Simulation summary

At the PBE level, HfNbSi4 (Amm2) shows a V/N of 15.7 A^3/atom.
According to MACE-MPA-0 (machine-learned potential), Li2FeP2S6 (P312) (+1.5% isotropic strain within the (0001) plane) has a V/N of 19.6 A^3/atom.
At the PBEsol level, PdFe2 (Immm) shows a V/N of 12.7 A^3/atom.
According to LAK, fcc Au has a V/N of 19.3 A^3/atom. Experiment gives it a volume of 16.88 Å³/atom (293 K, diffraction).